First-principles data

- CaPbTi2O6 (Pmm2): PBE bulk modulus 72 GPa
- cesium thallium trichloride (CsTlCl₃) (Fm3̄m), -3% biaxial strain parallel to (001): PBEsol hole mass (harmonic mean over directions) 0.460 m_e, energy relative to the unstrained cell 11.61 meV/atom, mean in-plane stress, positive in tension -1.811 GPa
- MgHfAs2 (I-42d): PBE (remark: without LO-TO splitting) highest zone-center phonon 237 cm-1
- RuNiSi₄ (R3̄m), at 2.5 GPa: vdW-DF density of states within about 0.2 eV of the Fermi level 0.344 states/eV per atom
- cubic dimagnesium silicide: AM05 bulk modulus 58 GPa [measured: bulk modulus 55 GPa]
- Pb₄CI₄ (I4/mmm): PET-MAD-S 1.6 (machine-learned potential) elastic constant C44 7.14 GPa, Poisson's ratio (Hill average) 0.377, longitudinal speed of sound in a polycrystal 2.428 km/s, transverse speed of sound in a polycrystal 1.079 km/s, elastic Debye temperature 114.2 K
- lithium tellurite (Li₂TeO₃) (Cc): mBJ computed band gap 3.7 eV
- Sc₂In₃BN₆ (Cm): LDA (remark: doubtful: it includes the strain energy of another functional's geometry) formation energy -0.7 eV/atom
- Ti₂SiPb (P6̄m2): PBEsol volume 19 Å³/atom
- Sn₂GeSiO₈ (P2/m), +1.5% biaxial strain parallel to (001): revPBE+D3(BJ) electron effective mass 0.19 m_e
- SiGe (Cm), +3% strain along the [100] axis, no transverse cell relaxation: PBEsol uniaxial stress, positive in tension 4.827 GPa
- strontium nitride chloride (Sr₂NCl) (R3̄m), -1% biaxial strain parallel to (0001): PBEsol volume 22 Å³/atom [measured: unstrained Sr2NCl (R-3m): volume 22.81 Å³/atom (diffraction)]
- Li₃Cd (Fm3̄m): MACE-MPA-0 (machine-learned potential) bulk modulus 19 GPa
- bismuth sesquioxide (Bi₂O₃) (P4₂/mcm): PBE+D3(BJ) computed band gap 0.0 eV [measured: Bi2O3 (monoclinic alpha (JCPDS 71-2274), P21/c): band gap 2.79 eV (powder, UV-vis diffuse reflectance)]
- CsCl-type caesium auride, at 4 GPa: GLLB-SC electron effective mass 0.24 m_e
- W₃Ta₃PtAg (Pmmm): LDA computed band gap 0.0 eV
- CaSrZr₂O₆ (Amm2): PBEsol lattice constant a 8.197 Å, lattice constant b 5.785 Å, lattice constant c 5.955 Å, density 4.777 g/cm³, mean distance to the nearest neighbour 2.104 Å
- ZrTa₃N₄ (R3̄m), at 2 GPa: PET-OMAD-S (machine-learned potential) volume 11 Å³/atom
- AlB₇N₈ (P6̄m2): HSE06@PBE computed band gap 5.1 eV
- Cs2FeCl4 (I4/mmm): PBE (remark: doubtful: it includes the strain energy of another functional's geometry) formation energy -1.4 eV/atom
- SnSiO₄ (I4₁md): r2SCAN electron effective mass 0.28 m_e
- Nb₂O₂F₃ (C2/c), +3% biaxial strain parallel to (001), zero out-of-plane strain: PBE computed band gap 0.0 eV
- ScAl₂N₃ (Cm): B3LYP computed band gap 5.3 eV
- Fe4Co (Fmmm): RPBE density of states within about 0.2 eV of the Fermi level 0.779 states/eV per atom, spin polarisation near the Fermi level 9.55 %, largest spin moment on one atom 2.447 μB
- ZrNb₅N₆ (Cmmm): PET-OMAD-S (machine-learned potential) formation energy -1.3 eV/atom
- Fe3Si (Pm-3m): PBE lattice constant a 3.576 Å, density 7.102 g/cm³, mean distance to the nearest neighbour 2.529 Å [measured: Fe3Si (Fm-3m): density 7.191 g/cm³ (single crystal, 293 K)]
- zinc-blende boron monoarsenide: r2SCAN+rVV10 computed band gap 1.3 eV [measured: band gap 1.83 eV (zincblende, single crystal, UV-Vis transmission)]
- LuGaPAs (Pmm2), +1.6% biaxial strain parallel to (010): PBEsol energy relative to the unstrained cell 4.556 meV/atom, mean in-plane stress, positive in tension 1.845 GPa
- boron monophosphide (BP) (F4̄3m), same cell size and shape as BAs: rev-vdW-DF2 bulk modulus 74 GPa [measured: unstrained BP (F-43m): bulk modulus 173 GPa]
- chromous fluoride (CrF₂) (P2₁/c), +2.4% biaxial strain parallel to (100): r2SCAN+rVV10 (remark: without LO-TO splitting) highest zone-center phonon 507 cm-1
- Si₃Ge₃N₈ (Pm), +2.25% biaxial strain parallel to (010): MACE-MPA-0+D3(BJ) (machine-learned potential) volume 12 Å³/atom
- hexagonal lanthanum sesquioxide: PW91 computed band gap 3.8 eV [measured: band gap 5.9 eV]